DFT results

When trigonal HfMoN₂ [P3̄m1] (-3% biaxial strain in the (10-10) plane) is calculated with MACE-MPA-0 (machine-learned potential), the average volume per atom is 11.0 Å^3/atom.
When orthorhombic ordered ZnSe₀.₅Te₀.₅ [Pmn2₁] (Pm order with 50% unlike pairs) is calculated with Stillinger-Weber (force field), the average volume per atom is 25.6 Å^3/atom.
When 27R-SiC [R3m] (-2.4% biaxial strain in the (0001) plane) is calculated with EDIP (force field), the average volume per atom is 10.0 Å^3/atom. Measurements on unstrained SiC (27-layer polytype, R3m) find a volume of 10.34 Å³/atom (diffraction).
We ran PET-OMat-S (machine-learned potential) on trigonal Ba₃MgNb₂O₉ [P3̄m1] (at 2.5 GPa) and found that its average volume per atom is 14.0 Å^3/atom. Experimentally, Ba3MgNb2O9 (P-3m1) at ambient pressure has a volume of 13.65 Å³/atom (diffraction).
We ran SevenNet-l3i5 (machine-learned potential) on orthorhombic ZrNbO₄ [P2₁2₁2] and found that its average volume per atom is 12.6 Å^3/atom.
When hexagonal CrVAs₂Cl₂ [P6̄m2] (+1% uniaxial strain along [11-20]) is calculated with rev-vdW-DF2, the average volume per atom is 18.0 Å^3/atom.
We ran GGA-PBEsol on trigonal Ba₂SrO₃ [P3̄m1] and found that its average volume per atom is 19.5 Å^3/atom.
When rhombohedral GeSi₆ [R3m] (-1% biaxial strain in the (0001) plane) is calculated with GGA-PBEsol, the average volume per atom is 20.1 Å^3/atom.
We ran r²SCAN on rhombohedral Ti₂Si₃C₃Sn₂ [R3m] and found that its average volume per atom is 15.5 Å^3/atom.
When hexagonal CaI₂ [P6₃mc] is calculated with PBEsol+D3, the average volume per atom is 38.0 Å^3/atom.
When fcc In is calculated with GGA-PBE, the average volume per atom is 27.1 Å^3/atom. Measurements on In (I4/mmm) find a volume of 25.49 Å³/atom (diffraction).
We ran r²SCAN on orthorhombic CuAsO [Pnma] and found that its average volume per atom is 14.8 Å^3/atom.
When rhombohedral YZn [R3̄m] is calculated with PET-OMAD-S (machine-learned potential), the average volume per atom is 24.0 Å^3/atom. Measurements on YZn (Pm-3m) find a volume of 22.90 Å³/atom (diffraction).
We ran GGA-PBEsol on monoclinic ordered Mg₀.₅Zn₀.₅O [C2/m] (+1% uniaxial strain along [001]) and found that its average volume per atom is 9.6 Å^3/atom.
When monoclinic Sn₂HfSiO₈ [P2] is calculated with SevenNet-0 (machine-learned potential), the average volume per atom is 11.2 Å^3/atom.
When orthorhombic ScHf₂Nb [Pmm2] (-1% biaxial strain in the (001) plane) is calculated with GGA-PBE, the average volume per atom is 21.4 Å^3/atom.
We ran GGA-PBEsol on Ag3AsO3 [R3c] (-1% biaxial strain in the (0001) plane) and found that its average volume per atom is 13.6 Å^3/atom.
When tetragonal Zn₃S₂Te [I4̄m2] (-1.5% biaxial strain in the (001) plane) is calculated with Stillinger-Weber (force field), the average volume per atom is 22.6 Å^3/atom.
When Sn3Sb2 [Pn-3m] (+1% biaxial strain in the (001) plane) is calculated with GGA-PBE, the average volume per atom is 37.8 Å^3/atom.
We ran MACE-MPA-0+D3(BJ) (machine-learned potential) on orthorhombic LiTaO₃ [Pnma] and found that its average volume per atom is 10.0 Å^3/atom. When LiTaO3 (R3c) is measured, the volume is 10.57 Å³/atom (293 K, diffraction).
When CdZnSSe [R3m] (-0.5% biaxial strain in the (0001) plane) is calculated with GGA-PBEsol, the average volume per atom is 23.3 Å^3/atom.
We ran r2SCAN+rVV10 on TlBiSe2 [R-3m] (-1% biaxial strain in the (0001) plane) and found that its average volume per atom is 29.3 Å^3/atom.
When orthorhombic TiCoSi [Pnma] (+3% uniaxial strain along [010]) is calculated with LDA, the average volume per atom is 12.5 Å^3/atom.
We ran GGA-PBE on monoclinic Hf₅N₅O₂ [C2/m] (-1.6% biaxial strain in the (001) plane) and found that its average volume per atom is 11.5 Å^3/atom.